compound; space group; case; functional; remark; result; observed
lonsdaleite (C); P63/mmc; -; r2SCAN meta-GGA; -; "elastic stiffness constant C44 485.9 GPa; highest Γ-point phonon frequency of the simulation cell 1328 1/cm; Hill-averaged Poisson ratio 0.064; speed of sound (longitudinal, polycrystalline) 18.39 km/s; speed of sound (shear waves, polycrystal) 12.55 km/s; θ_D from the mean sound velocity 2283 K"; "C (Fd-3m): Poisson's ratio = 0.069 (isotropic average of measured elastic constants), longitudinal speed of sound = 18.15 km/s (295 K, Voigt-Reuss-Hill average of measured elastic constants); C (diamond): Debye temperature = 2230 K (low temperature limit); C (diamond, Fd-3m): transverse speed of sound = 12.8 km/s"
Cs2BaH4 (cesium barium hydride); I4/mmm; -; WC; -; θ_D from the mean sound velocity 165.5 K; -
CdSiN2; I-42d; at 10 GPa; PET-OMat-S (machine-learned potential); -; volume per atom 11.5 Å³ per atom; -
Mo; Im-3m; -; DFT (PBEsol); -; "N(E) within ~0.2 eV of E_F 0.617 states/eV per atom; mean Fermi velocity ⟨v_F⟩ 8.032 10⁵ m/s; orientationally averaged unscreened plasma frequency 8.848 eV; ⟨ρλ⟩ (orientational average) 5.854 10⁻¹⁶ Ω m²"; "plasma energy = 7.2 eV (295 K, Drude fit); Mo (Im-3m): product of resistivity and mean free path = 6.2 10⁻¹⁶ Ω m² (film, 295 K, by Fuchs' model, Fuchs-Sondheimer fit of resistivity against thickness)"
TaPSe; Immm; -; SevenNet-0 (machine-learned potential); -; volume per atom 18.0 Å³ per atom; -
Sr2SCl2; P-3m1; -; optB88-vdW; "doubtful: it relaxed to a cell whose proportions differ from the given one's by over 8%; without LO-TO splitting"; top zone-centre optical mode 220 1/cm; -
intermetallic TaPd2Ni; P4/mmm; -1.2% biaxial strain in the (001) plane; r2SCAN meta-GGA; -; strain component in the direction normal to (001) 1.282 %; -
CdI2-type VI2; P-3m1; +3% uniaxial strain along [1-100], other dimensions held; MACE-MPA-0+D3(BJ) (machine-learned potential); without LO-TO splitting; top zone-centre optical mode 210 1/cm; -
AlN (aluminum nitride); Fm-3m; -2% biaxial strain in the (110) plane; G0W0+BSE; -; BSE refractive index at 589 nm 2.327; unstrained AlN (wurtzite, P63mc): refractive index = 2.2 (300 K)
ZrGaAl2; I4/mmm; -; r2SCAN meta-GGA; -; "ρ_ph(300 K) in the ab plane 11.26 uOhm cm; phonon-limited resistivity along the c axis at 300 K 12.93 uOhm cm; e-ph coupling constant 0.252; conduction-electron mean free path at 300 K 13.96 nm"; -
Ba2Cu2STeSe; Cm; +2% biaxial strain in the (001) plane; PET-MAD-S 1.6 (machine-learned potential); without LO-TO splitting; top zone-centre optical mode 257 1/cm; -
RbNaS; P4/nmm; -0.5% uniaxial strain along [001]; PBEsol+D3(BJ); -; volume per atom 25.5 Å³ per atom; unstrained RbNaS (P4/nmm): volume = 27.78 Å³/atom (diffraction)
TiO2 (titanium oxide); P21/c; on the lattice of HfO2; TM; doubtful: a control may not isolate what it is meant to, or may not be quite as described; calculated electronic band gap 2.70 eV; unstrained TiO2 (anatase, I41/amd): band gap = 3.2 eV
KNaLiAs (potassium sodium lithium arsenide); R3m; -; DFT (PBEsol); -; B_0 17 GPa; -
SnGe12Si3; P3m1; -; HISS; -; volume per atom 22.6 Å³ per atom; -
SrZn2O3; Immm; -; r²SCAN+D4; -; volume per atom 12.2 Å³ per atom; -
CrRh4; I4/m; -; WC; -; "N(E) within ~0.2 eV of E_F 1.121 states/eV per atom; near-E_F spin polarization 16.58 %; maximum spin magnetic moment on a single atom 1.839 μB"; -
YScSb (yttrium scandium antimonide); P4/nmm; -; HSE06 hybrid DFT; -; "N(E) within ~0.2 eV of E_F 0.621 states/eV per atom; Hill shear modulus 47.98 GPa; Young's modulus (Voigt–Reuss–Hill average) 118.7 GPa; elastic stiffness constant C11 119.9 GPa; elastic stiffness constant C12 60.76 GPa; elastic stiffness constant C13 38.02 GPa"; -
intermetallic Sr2Au; Fm-3m; -; PET-OMAD-S (machine-learned potential); -; lowest zone-centre optic mode frequency (negative when imaginary) 84.72 1/cm; -
ZrSe2Br2; C2/m; -2.4% biaxial strain in the (001) plane; HSE06+D3; doubtful: the result may have an error that comes from the set-up or the analysis; strain component in the direction normal to (001) 1.524 %; -
SnSiO4; Cmmm; -3% biaxial strain in the (001) plane; DFT (PBEsol); -; calculated direct gap E_g,dir 2.619 eV; -
ZnAl2GeN4; I-42m; -; DFT (PBEsol); -; "lowest zone-centre optic mode frequency (negative when imaginary) 187.8 1/cm; mean κ_lat (T = 300 K) 74.82 W/(m K); phonon thermal conductivity perpendicular to the c-axis at 300 K 78.58 W/(m K); direction-averaged lattice contribution to the thermal conductivity at 300 K with every element isotopically pure 82.27 W/(m K)"; -
Cu2CdSnTe2S2; Fmm2; -; DFT (PBEsol); -; "speed of sound (shear waves, polycrystal) 1.910 km/s; θ_D from the mean sound velocity 219.1 K"; -
Mg2Nb2O7 (magnesium niobium oxide); C2/m; -; DFT-LDA; -; CBM effective mass 1.76 m_e; -